Computed values

GdScF₆ (#164)
functional: DFT-PBE
cell volume per atom: 14.2 A^3/atom

C₃Si₇ (#44)
functional: GFN1-xTB (tight binding)
remark: doubtful: it relaxed to a cell whose proportions differ from the given one's by over 8%
cell volume per atom: 15.0 A^3/atom

GaN (#194)
functional: DFT (LDA)
cell volume per atom: 14.6 A^3/atom
measured: GaN (P63mc): volume 11.52 Å³/atom (diffraction)

BaFCl (#129)
functional: DFT-PBE
cell volume per atom: 24.1 A^3/atom
measured: volume 23.25 Å³/atom (diffraction)

MoReTe₄ (#187)
functional: rVV10
cell volume per atom: 26.8 A^3/atom

half-Heusler MgNiBi (#216), at a pressure of 2 GPa
functional: CHGNet 0.3.0 (machine-learned potential)
cell volume per atom: 19.9 A^3/atom

Ti3VO8 (Immm), +0.5% uniaxial strain along [010]
functional: DFT-PBE
cell volume per atom: 10.6 A^3/atom

In7Ga (Cmmm), +0.75% uniaxial strain along [100]
functional: PET-OMat-S (machine-learned potential)
cell volume per atom: 26.3 A^3/atom

B2 MnNi (#221)
functional: DFT (r2SCAN)
cell volume per atom: 12.5 A^3/atom
measured: volume 13.23 Å³/atom (diffraction)

TiPS₃ (#148), under biaxial strain of +1% in the (0001) plane
functional: PBE+D3(BJ)
cell volume per atom: 18.3 A^3/atom

ordered Ga₀.₇₅Al₀.₂₅P₀.₅As₀.₅ (#8), +1.5% uniaxial deformation along [001]
functional: r2SCAN+D4
cell volume per atom: 21.5 A^3/atom

WN (P-62m)
functional: PET-OMat-S (machine-learned potential)
cell volume per atom: 11.0 A^3/atom
measured: WN (P-6m2): volume 10.23 Å³/atom (diffraction)